Simulation summary

RuIr [P4/mmm] | PBE | enthalpy of formation: -0.02 eV atom⁻¹
ZrNiAl [P6̄2m], -1.5% biaxial strain in the (0001) plane | PBEsol | DOS near EF (about ±0.2 eV): 0.588 states/eV per atom | average in-plane stress (σxx + σyy)/2 (tensile > 0): -0.806 GPa
GePb₃ [P2/m] | optB88-vdW | DOS near EF (about ±0.2 eV): 0.588 states/eV per atom
SnSSe [P3̄m1] | rev-vdW-DF2 | calculated band gap Eg: 0.69 eV [experiment: SnSSe (alloy, P-3m1): band gap = 1.59 eV (nanostructure, diffuse reflectance)]
InAlAsSb [P3m1], +1.5% biaxial strain in the (10-10) plane, other dimensions held | HSE06 (remark: doubtful: the step to a band edge, which was taken from another method's bands, may not hold here) | calculated lowest direct band-gap energy E_dir: 0.486 eV
SiGe [P3m1], +3.6% biaxial strain in the (0001) plane, other dimensions held | LDA | energy difference ΔE with respect to the unstrained lattice: 32.66 meV per atom | average in-plane stress (σxx + σyy)/2 (tensile > 0): 6.579 GPa
GeSi4C [P3m1], -2% biaxial strain in the (0001) plane | MACE-MPA-0 (machine-learned potential) | volume: 17.0 Å3/atom
HfSeS [P3m1] | HSE06@PBE | calculated lowest direct band-gap energy E_dir: 2.562 eV
In₂PAs [C2] | PBE | incompressibility: 54 GPa
ScCu₂InO₄ [P3̄m1] | MACE-MPA-0 (machine-learned potential) | incompressibility: 123 GPa
La₂RuAlO₆ [I4/m], -0.75% biaxial strain in the (001) plane | PBEsol | volume: 11.3 Å3/atom
ScY₂N₃ [P3̄m1], on the lattice of GdY2N3 | MACE-MPA-0 (machine-learned potential) | c44: 89.83 GPa | isotropic Poisson ratio (VRH): 0.158 | speed of sound (longitudinal, polycrystalline): 6.981 km/s | shear sound speed (polycrystalline): 4.449 km/s | elastic Debye temperature θD: 589.3 K